Calculated properties

Q: What does DFT (PBE) give for ErGe4Ni9 [I4/mcm] (remark: 4f levels left out)?
A: The theoretical E_CBM − E_VBM over the mesh k-points only (may exceed the true E_g, taken as 0 if below 0.1 eV) is 0.00 eV.

Q: What does r2SCAN meta-GGA give for AuBa2O6V [I4/mmm]?
A: The net spin moment is 0.0 Bohr magnetons per atom.

Task: estimate the PBE+D3(BJ) result for zinc-blende cadmium selenide [F-43m] ((111)-plane biaxial strain: -0.75%).
Answer: theoretical direct band gap 0.535 eV
When unstrained CdSe (zincblende, F-43m) is measured, the band gap is 1.7 eV (300 K).

Task: estimate the DFT (PBEsol) result for yttrium tantalate [Pmn2_1] (remark: without LO-TO splitting).
Answer: highest-frequency Γ mode without LO–TO splitting 953 cm^-1
Measurements on YTaO4 (C2/c) find a highest zone-centre phonon of 825 cm⁻¹ (powder, Raman at room temperature).

Task: estimate the DFT (PBEsol) result for Cd5PbSe6 [P-3m1].
Answer: V/N 23 Å³ per atom

Task: estimate the DFT (PBEsol) result for Cu2InO4Sc [C2/m] ((010)-plane biaxial strain: -1.5%).
Answer: average electron effective mass 0.52 m_0

Q: What does SevenNet-0 (machine-learned potential) give for CaNi5 [P6/mmm]?
A: The heat of formation is -0.1 eV/atom.

Q: What does DFT (PBEsol) give for L21 CuNi2Sn?
A: The a-axis length is 5.897 Å, the theoretical density is 9.707 g cm⁻³ and the average nearest-neighbor distance is 2.553 Å.
Measurements on it find a = 5.934 Å (D0_3).

Q: What does GFN1-xTB (tight binding) give for CGe2Si [Pmm2] (at a pressure of 2.5 GPa)?
A: The V/N is 17 Å³ per atom.

Q: What does PBE0@PBE give for ordered In0.5Ga1.5O3 [R3]?
A: The theoretical band gap is 4.5 eV.
Experimentally, In0.5Ga1.5O3 (alloy) has a band gap of 4.55 eV (film).

Q: What does PET-OMAD-S (machine-learned potential) give for InAlPSb [P3m1] (+1.5% biaxial strain in the (11-20) plane)?
A: The wavenumber of the lowest-lying optical phonon at the Brillouin zone centre (negative if imaginary) is 48.38 cm^-1.

Q: What does SevenNet-l3i5 (machine-learned potential) give for AlGa2O6Sc [Cm]?
A: The wavenumber of the lowest-lying optical phonon at the Brillouin zone centre (negative if imaginary) is 105.3 cm^-1.

Task: estimate the DFT (PBEsol) result for 15R-silicon carbide [R3m] (uniaxial strain ∥ [0001]: -0.5%).
Answer: average lateral strain 0.047 %

Task: estimate the WC result for nickel oxide [Fm-3m] ((001)-plane biaxial strain: +2.4%) (remark: not the ground state; doubtful).
Answer: net spin moment 0.8 Bohr magnetons per atom

Task: estimate the DFT (PBE) result for Ag11CuSn4 [Fmm2] (+3% biaxial strain in the (010) plane).
Answer: D(E) averaged from about 0.4 eV below to about 0.4 eV above E_F 0.276 states/eV per atom, strain energy 12.03 meV/atom and mean in-plane normal stress in the tension-positive convention 3.202 GPa

Q: What does LAK give for Ag3Au3Sb2 [P-6m2]?
A: The D(E) averaged from about 0.2 eV below to about 0.2 eV above E_F is 0.277 states/eV per atom.

Task: estimate the optB88-vdW result for SSeSi [P3m1].
Answer: elastic stiffness c33 37.58 GPa and elastic stiffness c44 10.00 GPa

Q: What does DFT (PBE) give for antiperovskite CCo3Mg?
A: The largest local spin magnetic moment μ_spin is 0.401 Bohr magnetons, the ħω_p (directional average) is 2.746 eV and the direction-averaged resistivity scaling figure of merit (ρ_0λ) is 16.32 10⁻¹⁶ Ω m².

Q: What does DFT (PBE) give for Ga2Al3As5 [I-4m2] (+0.8% biaxial strain in the (001) plane) (remark: without LO-TO splitting)?
A: The highest-frequency Γ mode without LO–TO splitting is 370 cm^-1.

Task: estimate the PET-MAD-S 1.6 (machine-learned potential) result for Pb3Se4Zn [R-3m] (remark: without LO-TO splitting).
Answer: highest-frequency Γ mode without LO–TO splitting 171 cm^-1

Q: What does DFT (PBE) give for HfS2O6 [Pa-3]?
A: The theoretical band gap is 4.1 eV.

Q: What does DFT (PBE) give for B2 RuTa?
A: The V/N is 16 Å³ per atom.
In the lab, RuTa (Pm-3m) shows a volume of 16.19 Å³/atom (diffraction).

Q: What does DFT (PBEsol) give for ordered Sc0.6Al0.4N [C2/m] ((100)-plane biaxial strain: -3%) (remark: doubtful: the gap is so narrow that the bands may be inverted)?
A: The hole effective mass (harmonic mean over directions) is 0.413 m_0.

Q: What does WC give for NbSe4Tl3 [I-43m]?
A: The hole effective mass (harmonic mean over directions) is 0.714 m_0.